Simulation summary

We ran DFT-PBE on Al substituting for Ge (4-fold site) in γ-Ge3N4 (Fd-3m) (1 in 12) and found that its net spin moment of the cell is 0.982 μB and its largest spin moment on one atom is 0.072 μB.
When Sn$_2$Ge$_2$S$_3$Te (Pm) is calculated with rSCAN, the calculated band gap is 0.5 eV.
When a (110) slab of InSb (thickness: approx. 11 Å) is calculated with DFT (LDA), the ionization potential is 4.7 eV.
We ran PBE+D3 on the Li$_2$GeO$_3$ (100) surface (Cmc2$_1$) (14.4 Å thick film) and found that its electron affinity is 2.6 eV.
When the MgSiSb$_2$ (010) surface (Pna2$_1$) (13.5 Å thick film) is calculated with HSE06@PBE, the calculated band gap is 1.3 eV.
Experiment gives the (110) surface of Au (Fm-3m) a work function of 5.2 eV (fcc, single crystal, (110) face). When the face-centered cubic Au (110) surface (4.3 Å thick film) is calculated with r²SCAN+SOC, the work function is 5.1 eV.
We ran HSE03 on the CdMgO$_2$ (10$\bar{1}$0) surface (R$\bar{3}$m) (5.4 Å thick film) and found that its calculated band gap is 1.3 eV.
We ran MEAM (force field) on CoCu$_2$ (I4/mmm) and found that its shear modulus (Hill average) is 61.95 GPa, its Young's modulus (Hill average) is 164.5 GPa, its elastic constant C11 is 254.5 GPa, its elastic constant C12 is 81.38 GPa, its elastic constant C13 is 136.5 GPa and its elastic constant C33 is 216.1 GPa.
When Cd substituting for Sc (site 1 of 2) in Sc2InAlN4 (I-4m2) (1 in 8) is calculated with LAK (remark: doubtful), the net spin moment of the cell is 0.477 μB and the largest spin moment on one atom is 0.077 μB.
When orthorhombic PdGe is calculated with DFT-PBEsol, the density of states within about 0.4 eV of the Fermi level is 0.281 states/eV per atom.
When a (001) slab of VO$_2$ (thickness: approx. 7 Å) is calculated with revPBE, the net magnetic moment is 0.2 μB per atom.
When CoCuAl$_2$ (P4/mmm) is calculated with vdW-DF-cx, the density of states within about 0.2 eV of the Fermi level is 0.433 states/eV per atom, the mean Fermi velocity is 5.020 10⁵ m/s, the spin polarisation near the Fermi level is -0.31 % and the largest spin moment on one atom is 0.411 μB.
We ran MACE-MPA-0 (machine-learned potential) on In2AlGaP3As (Amm2) and found that its volume is 24 Å³ per atom.
When the neutral Si self-interstitial in SnSi$_5$C$_4$Ge$_2$ (P1) (cell size N$_{atoms}$ = 24) is calculated with DFT-PBEsol, the density of states within about 0.4 eV of the Fermi level is 0.170 states/eV per atom.
We ran PET-OMAD-S (machine-learned potential) on Cu$_2$ClI (Pmc2$_1$) and found that its volume is 22 Å³ per atom.
We ran PBE0@PBE on a neutral O vacancy (site 3 of 3) in Ge$_3$SiO$_8$ (Immm) (cell size N$_{atoms}$ = 36) and found that its calculated widest gap near the Fermi level is 3.495 eV and its calculated gap between filled and empty levels is 3.495 eV.
When neutral antisite Zn on the Ag sublattice (next to 10 Ag and 2 Zn) in ZnAg$_3$ (Cmmm) (32-atom simulation cell, Zn-rich chemical potentials) is calculated with SevenNet-l3i5 (machine-learned potential), the formation energy is -0.2 eV.
We ran DFT-PBEsol on the FeCoPt (11$\bar{2}$0) surface (P3m1) (5.3 Å thick film) and found that its density of states within about 0.2 eV of the Fermi level is 1.063 states/eV per atom, its spin polarisation near the Fermi level is -55.92 % and its largest spin moment on one atom is 2.963 μB.
When the alpha-LiBi (110) surface (7.1 Å thick film) is calculated with WC (remark: doubtful: it includes the strain energy of another functional's geometry), the surface energy is 0.5 J/m².
We ran DFT-r2SCAN on a neutral O vacancy (site 3 of 3) in NbV$_3$O$_8$ (Cmmm) (pure-element reservoirs, 24-atom supercell) (remark: doubtful) and found that its formation energy is 3.8 eV.
We ran DFT-PBE on the ZrGa2-type TiAl$_2$ (010) surface (6.1 Å thick film) and found that its surface energy is 1.6 J/m².
As measured, CsPbBr3 (Pnma) has an ionisation energy of 5.8 eV (film). When the (010) surface of orthorhombic CsPbBr3 (Pnma) (6.8 Å film) is calculated with PBE+D3, the ionization potential is 5.8 eV.
When the RuIrGeSi (110) surface (P4mm) (6.2 Å thick film) is calculated with AM05 (remark: doubtful: it includes the strain energy of another functional's geometry), the surface energy is 1.5 J/m².
We ran RPBE on a neutral In vacancy (site 1 of 2) in In$_2$GaSb$_3$ (P3m1) (pure-element reservoirs, 24-atom supercell) (remark: doubtful: it includes the strain energy of another functional's geometry) and found that its formation energy is 1.2 eV.
When TaNbW$_2$SeS$_7$ (Pm) is calculated with GFN1-xTB (tight binding), the volume is 17 Å³ per atom.
Experiment gives bulk SnO2 (rutile, P42/mnm) a band gap of 3.8 eV (powder, UV-vis-NIR diffuse reflectance). When the (0001) surface of SnO2 (P3221) (10.4 Å film) is calculated with HSE06@PBE, the calculated band gap is 3.3 eV.
We ran DFT-PBE on a two-dimensional crystal of VSnSeS$_3$ (remark: doubtful: it includes the strain energy of another functional's geometry) and found that its energy of mixing from VSnSe4 and VSnS4 as such sheets is -12.48 meV/atom.
We ran DFT-r2SCAN on the wurtzite SiGe (11$\bar{2}$0) surface (P6$_3$mc) (11.9 Å slab, dangling bonds saturated with H) and found that its distance between the film's outermost nuclei other than H is 9.702 Å and its shortest distance between two atoms other than H is 2.382 Å.
In the lab, CuSbS2 (Pnma) shows an electron affinity of 3.43 eV (XPS). We ran r²SCAN+D3(BJ) on the chalcostibite CuSbS$_2$ (100) surface (Pnma) (9.2 Å thick film) and found that its electron affinity is 4.2 eV.
We ran PET-OMat-S (machine-learned potential) on CdSiAs$_2$ (R3m) and found that its lowest optical phonon at the zone centre (negative if imaginary) is 50.32 cm⁻¹.
We ran rev-vdW-DF2 on W replacing Ti in Zr$_3$Ti$_2$Si$_3$ (P6$_3$/mcm) (1 of 8 replaced) and found that its density of states within about 0.4 eV of the Fermi level is 0.583 states/eV per atom.
We ran DFT-PBE on Ga replacing Si (site 2 of 2) in Si$_4$Ge$_3$C (R3m) ((111)-oriented, in-plane biaxial strain of +3%, 1 of 16 sites doped) (remark: doubtful) and found that its density of states within about 0.4 eV of the Fermi level is 0.174 states/eV per atom.